Calculated properties

| Compound | Symmetry | System | Theory | Remark | E$_{vac}$ − E$_{CBM}$ [eV] | measured |
|---|---|---|---|---|---|---|
| ZnTiN2 | Pna21 | (010) surface, 16.2 Å film | HSE06 | - | 2.13 | - |
| Pb$_4$GeTe$_5$ | I4, tetragonal | (100)-oriented surface, d$_{slab}$ = 15.0 Å | r2SCAN | - | 3.64 | - |
| potassium dichloroiodate(I) | C2/c, monoclinic | (001)-oriented surface, d$_{slab}$ = 17.3 Å | PBEsol | - | 4.01 | - |
| CaPb2Te3 | - | (010) film, about 10 Å thick, with Ba for the outermost Ca | HISS | - | 2.88 | - |
| YBiO$_3$ | R-3, rhombohedral | (10-11)-oriented surface, d$_{slab}$ = 9.8 Å | r2SCAN | - | 2.80 | - |
| CuAlSTe | Cc | (010) surface, 7.9 Å film | r2SCAN | - | 3.89 | - |
| Mg$_2$Zn$_2$S$_3$Te | Cm, monoclinic | (010)-oriented surface, d$_{slab}$ = 10.0 Å | PBEsol | - | 3.44 | - |
| SnZrO$_3$ | R-3, rhombohedral | 2D form, layer count 3 | HSE06 | - | 2.29 | - |
| rhombohedral tungsten disulphide | - | 2D form, 1 ML | TASK | - | 3.78 | - |
| NiGeO3 | R-3 | (0001) surface, 9.1 Å film | r2SCAN | - | 3.47 | - |
| germanium monoselenide | R-3m, rhombohedral | 2D form, 1 ML | rVV10 | doubtful | 3.47 | GeSe (Pnma): electron affinity = 4.27 eV (ionisation energy less the band gap) |
| ScBiS3 | P21/m | (100) surface, 6.1 Å film | PBEsol | - | 4.22 | - |
| CuIrS$_2$ | R-3m, rhombohedral | (11-20)-oriented surface, d$_{slab}$ = 7.1 Å | HSE06 | - | 4.62 | - |
| YLuO3 | R3c | (11-20) surface, 5.7 Å film | WC | - | 1.63 | - |
| arsenic(III) selenide | - | point defect S$_{Se}$ (3-fold site) in a sheet, 1 of 27 replaced | LDA | - | 4.72 | - |
| SrCa2O3 | P-3m1 | (10-10) surface, 6.0 Å film | sX-LDA | - | 1.27 | - |
| CdHg$_4$S$_5$ | Cm, monoclinic | (010)-oriented surface, d$_{slab}$ = 8.3 Å | LDA | - | 5.04 | - |
| MgCdS2 | Pmmn | (010) surface, 7.9 Å film | HSE06 | - | 3.69 | - |
| CsCaInBr$_6$ | P312, trigonal | (11-20)-oriented surface, d$_{slab}$ = 7.2 Å | PBEsol | - | 4.33 | - |
| potassium zirconium fluoride | C2/c, monoclinic | (010)-oriented surface, d$_{slab}$ = 11.4 Å | r2SCAN+SOC | - | 1.16 | - |
| K2CdGeO4 | I-4 | (100) surface, 5.9 Å film | r2SCAN+D3(BJ)-ATM | - | 1.82 | - |
| double perovskite In$_2$MnNiO$_6$ | - | (010)-oriented surface, d$_{slab}$ = 10.6 Å | HSE06 | - | 4.53 | - |
| copper(II) molybdate-III | P-1, triclinic | (010)-oriented surface, d$_{slab}$ = 4.8 Å | PBEsol+SOC | not the ground state | 6.74 | - |
| potassium nitrite | P2$_1$/c, monoclinic | (010)-oriented surface, d$_{slab}$ = 14.3 Å | HSEsol | - | 2.01 | - |
| CaIr$_2$O$_6$ | P-31m, trigonal | (10-11)-oriented surface, d$_{slab}$ = 6.6 Å | r2SCAN+D3(BJ)-ATM | doubtful: the cells may be in different spin or electronic states, so their differences needn't come from the stated change | 5.32 | - |
| In$_2$Ga$_2$S$_3$Se | Cm, monoclinic | 2D form, layer count 2 | LDA | doubtful | 4.56 | - |
| KLiS | P6$_3$/mmc, hexagonal | (11-20)-oriented surface, d$_{slab}$ = 4.2 Å | LDA | - | 1.82 | - |
| BaBiS$_2$F | P4/nmm, tetragonal | (101)-oriented surface, d$_{slab}$ = 11.8 Å | LDA | - | 3.92 | - |
| LaBiO$_2$Se | P2$_1$/m, monoclinic | (110)-oriented surface, d$_{slab}$ = 10.3 Å | LDA | - | 3.37 | - |
| K$_2$NaSbO$_4$ | I-4, tetragonal | (100)-oriented surface, d$_{slab}$ = 6.1 Å | PBEsol | - | 2.94 | - |
| LiOsF6 | R-3 | (10-10) surface, 4.6 Å film | PBEsol | - | 6.83 | - |
| perovskite calcium metaplumbate | - | (001)-oriented surface, d$_{slab}$ = 8.5 Å | HISS | - | 5.12 | - |